{"formula": "LiSbS2 (0 0 1)", "sg": "C2/c", "case": "film thickness 5.5 Å", "xc": "PBE+D3(BJ)", "remark": "doubtful: it includes the strain energy of another functional's geometry", "surface energy per unit area [J/m²]": 0.51}
{"formula": "PdS2 (palladium disulfide)", "sg": "Pbca", "case": "(0 1 0) facet, film thickness 11.2 Å", "xc": "PBEsol", "mean distance to the closest neighbouring atom [Å]": 2.154, "film thickness t from the outermost nuclear positions [Å]": 9.930, "minimum atomic pair distance r_min [Å]": 2.069}
{"formula": "GeSiCSn (11-20)", "sg": "P3m1", "case": "film thickness 5.6 Å", "xc": "PBE", "density of states N(E) averaged over approximately E_F ± 0.2 eV [states/eV per atom]": 0.385}
{"formula": "AgSe (0 1 0)", "sg": "C2/c", "case": "film thickness 6.2 Å", "xc": "PBE", "Fermi-level density of states [states/eV per atom]": 0.909}
{"formula": "Ti4CoAl7", "sg": "Pmmm", "case": "substitutional Zn on the Al site (site 2 of 5), dopant: Zn, 14.3%", "xc": "PBEsol", "remark": "not the ground state", "density of states N(E) averaged over approximately E_F ± 0.4 eV [states/eV per atom]": 0.683, "spin polarization P close to the Fermi level [%]": -8.46, "total magnetization of the cell [μ_B]": 1.161, "maximum local spin moment [μ_B]": 0.919}
{"formula": "β-trisilicon tetranitride (0001)", "case": "film thickness 7.3 Å", "lab value": "Si3N4 (amorphous): electron affinity = 2 eV", "xc": "PBEsol", "conduction band minimum below the vacuum level [eV]": 4.04}
{"formula": "In2Al3As4Sb", "sg": "R3m", "xc": "PET-OMat-S (machine-learned potential)", "cell volume per atom [Å3/atom]": 27.2}
{"formula": "Sc3InN4", "sg": "R-3m", "case": "neutral vacant N site (next to 3 In and 3 Sc), supercell size: 32 atoms, reference: pure elements", "xc": "PBEsol", "ΔE_f [eV]": 2.07}
{"formula": "Nb (niobium metal)", "case": "(1 1 1) facet, film thickness 5.6 Å", "xc": "rev-vdW-DF2", "density of states N(E) averaged over approximately E_F ± 0.2 eV [states/eV per atom]": 0.796}
{"formula": "SnWO4 (stannous tungstate)", "sg": "I4_1md", "case": "neutral vacant W site, supercell size: 24 atoms, reference: pure elements", "xc": "LDA", "remark": "doubtful: it includes the strain energy of another functional's geometry", "ΔE_f [eV]": 2.35}
{"formula": "MgCdIn4O8", "sg": "F-43m", "xc": "SevenNet-0+D3(BJ) (machine-learned potential)", "bulk modulus B_0 [GPa]": 131}
{"formula": "Ag2CuSn", "sg": "Pmm2", "case": "substitutional Ga on the Sn site (site 1 of 2), dopant: Ga, 12.5%", "xc": "PBE", "density of states N(E) averaged over approximately E_F ± 0.4 eV [states/eV per atom]": 0.277}
{"formula": "GeSi2O6", "sg": "C2", "case": "Al substituting for Si, 12.5% Al", "xc": "rev-vdW-DF2", "total magnetization of the cell [μ_B]": 1, "maximum local spin moment [μ_B]": 0.164}
{"formula": "Hf4CN3", "sg": "C2/m", "xc": "r²SCAN", "cell volume per atom [Å3/atom]": 11.7}
{"formula": "VFe2Co (1 1 0)", "sg": "P4/mmm", "case": "film thickness 8.1 Å", "xc": "PW91", "remark": "doubtful", "net spin moment [Bohr magnetons per atom]": 1.13}
{"formula": "Mg3In2SiO8", "sg": "P1", "case": "neutral vacant In site (site 1 of 2), supercell of 28 atoms", "xc": "AM05", "total magnetization of the cell [μ_B]": 3, "maximum local spin moment [μ_B]": 0.632}
{"formula": "Hf2CuAl3 (0 1 0)", "sg": "Cm", "case": "film thickness 8.6 Å", "xc": "PBE", "density of states N(E) averaged over approximately E_F ± 0.2 eV [states/eV per atom]": 0.516}
{"formula": "HfTiS2Se2", "sg": "Cm", "case": "2D sheet, 2 layers thick", "xc": "LDA (VWN)", "remark": "doubtful", "density of states N(E) averaged over approximately E_F ± 0.2 eV [states/eV per atom]": 0.112}
{"formula": "Ca2Mg3In", "sg": "R-3m", "case": "substitutional Sn on the Mg site, 1 of 12 replaced", "xc": "WC", "density of states N(E) averaged over approximately E_F ± 0.4 eV [states/eV per atom]": 0.570}
{"formula": "rutile-type rhodium(IV) oxide (1 0 0)", "case": "film thickness 4.5 Å", "xc": "PBEsol", "density of states N(E) averaged over approximately E_F ± 0.2 eV [states/eV per atom]": 1.053}
{"formula": "SnO2 (stannic oxide)", "sg": "P6_3mc", "case": "2D sheet, layer count 1", "lab value": "SnO2 (rutile, P42/mnm): ionisation energy = 8.5 eV", "xc": "rev-vdW-DF2", "E_vac − E_VBM [eV]": 8.58}
{"formula": "Y6Sc4InGaN12", "sg": "C2/m", "xc": "optB88-vdW", "orientationally averaged effective hole mass (harmonic average) [m_e]": 0.424}
{"formula": "SiGe5N8", "sg": "Pm", "case": "neutral Si antisite on the Ge site (site 5 of 5), supercell of 28 atoms", "xc": "HSE06@PBE", "calculated largest eigenvalue gap in the neighborhood of the Fermi level [eV]": 4.108, "calculated HOMO-LUMO energy gap ΔE_HL [eV]": 4.108}
{"formula": "CdInAlO4", "sg": "R3m", "xc": "PBE", "lattice parameter a [Å]": 3.355, "cell length c [Å]": 27.24, "crystallographic density D_x [g/cc]": 5.970, "mean distance to the closest neighbouring atom [Å]": 2.017, "minimum atomic pair distance r_min [Å]": 1.859}